Computed values

When barium hexaboride (BaB6) (Pm-3m, #221) is calculated with r²SCAN+D4, the V/N is 11.0 Å³ per atom. As measured, it has a volume of 11.11 Å³/atom (diffraction).

We ran r²SCAN+D4 on LiYF4 (I41/a) and found that its longitudinal wave velocity v_l is 5.77 km s⁻¹, its transverse elastic wave velocity is 2.90 km s⁻¹ and its Debye characteristic temperature is 421 K.

We ran LAK on CoLaGe3 (I4mm, #107) and found that its longitudinal wave velocity v_l is 4.83 km s⁻¹, its transverse elastic wave velocity is 2.81 km s⁻¹ and its Debye characteristic temperature is 346 K.

We ran revPBE on FeLa4Sb2S10 (Pbcm, #57) and found that its cell length a is 15.278 Å, its cell parameter along the b axis is 7.739 Å and its cell length c is 13.371 Å. In experiments on FeLa4Sb2S10 (Pbcm), a = 15.066, b = 7.59, c = 13.341 Å (293 K, diffraction, on the paper's own axes).

We ran HISS on dysprosium vanadate (DyVO4) (I4_1/amd, #141) (on the r2SCAN structure) (remark: 4f levels left out) and found that its computed smallest direct gap is 5.20 eV. Experimentally, it has a band gap of 3.72 eV (powder, diffuse reflectance).

When Ba2B10O17 (P-1, #2) (on the r2SCAN structure) is calculated with an optimally tuned hybrid with spin-orbit coupling, the computed E_g is 9.55 eV.

We ran HSE06+D3 on Sr4V2O21Se6 (Fdd2, #43) and found that its V/N is 14.4 Å³ per atom. In experiments on Sr4V2O21Se6 (Fdd2), the volume is 14.90 Å³/atom (296 K, diffraction).

When InRbS2 (C2/c, #15) is calculated with vdW-DF2, the enthalpy of formation is -1.07 eV atom⁻¹.

We ran HSE06+D3 on In4P6S18 (P2_1/c, #14) and found that its V/N is 21.4 Å³ per atom. As measured, In4P6S18 (P21/c) has a volume of 22.39 Å³/atom (diffraction).

We ran PBE+U on spinel nickel chromite (Fd-3m, #227) and found that its spin magnetic moment μ_S on the nickel atom is 1.69 Bohr magnetons and its spin magnetic moment μ_S on the chromium atom is 2.48 Bohr magnetons. Measurements on NiCr2O4 (Fddd) find an ordered moment of 1.83 μB (for Ni, 2 K, neutron powder diffraction) and an ordered moment of 1.49 μB (for Cr, 2 K, neutron powder diffraction).

When cadmium indium sulfide (CdIn2S4) (Fd-3m, #227) is calculated with DFT-LDA (remark: of the electrons alone, at long wavelengths), the refractive index is 2.74 and the linear birefringence is 0.000. In the lab, it shows a refractive index of 2.55.

We ran rev-vdW-DF2 on A15 SnV3 (Pm-3n, #223) and found that its computed E_g is 0.00 eV. In the lab, it shows a band gap of 0 eV (a metal, no gap).

We ran PBE+D3 on bismuth copper oxyselenide (BiCuOSe) (P4/nmm, #129) and found that its C33 is 100 GPa, its C44 is 35.6 GPa and its C66 is 45.8 GPa.

When spinel CuRh2S4 (Fd-3m) is calculated with B3LYP, the V/N is 17.7 Å³ per atom. Experimentally, CuRh2S4 (Fd-3m) has a volume of 16.76 Å³/atom (diffraction).

We ran G0W0 from HSE06 on scheelite strontium tungstate (on the r2SCAN structure) and found that its computed smallest direct gap is 7.40 eV.

We ran r²SCANh on crednerite MnCuO2 and found that its V/N is 11.4 Å³ per atom. As measured, MnCuO2 (C2/m) has a volume of 11.38 Å³/atom (diffraction).

We ran BLYP on Pt2B (P63/mmc) and found that its V/N is 13.8 Å³ per atom.

We ran revTPSS on Hg3Cs2S4 (Ibam, #72) and found that its V/N is 29.9 Å³ per atom. Experiment gives it a volume of 29.19 Å³/atom (293 K, diffraction).

When 2H-zinc sulphide (on the r2SCAN structure) is calculated with G0W0 and the Wannier-Mott model, for the lowest exciton, which may be dark or indirect (remark: with the binding by the Wannier–Mott model), the computed optical bandgap is 3.70 eV. In experiments on it, the band gap is 3.91 eV (2H, 2 K, gap at Gamma).

We ran rev-vdW-DF2 on 2H-molybdenum diselenide and found that its V/N is 20.5 Å³ per atom.

When zabuyelite (lithium carbonate) (C2/c, #15) is calculated with B3LYP, the cell length a is 8.308 Å, the cell parameter along the b axis is 4.969 Å, the cell length c is 6.313 Å and the β angle is 114.19 °. In the lab, it shows a = 8.345, b = 4.975, c = 6.16 Å (4 K, neutron powder diffraction, on the paper's own axes).

We ran GGA-PBEsol on Heusler Ru2MnSi (Fm-3m) and found that its cell length a is 5.846 Å. In the lab, Ru2MnSi (Fm-3m) shows a = 5.887 Å (L21, 298 K).

We ran revPBE+D3 on Fe4O5 (Cmcm, #63) (remark: D3 may have made this false) and found that its computed E_g is 0.00 eV.

When antifluorite magnesium stannide (Fm-3m, #225) is calculated with BEEF-vdW, the C33 is 68.5 GPa, the C44 is 32.2 GPa and the C66 is 32.2 GPa. Experimentally, it has a C44 of 36.6 GPa (300 K).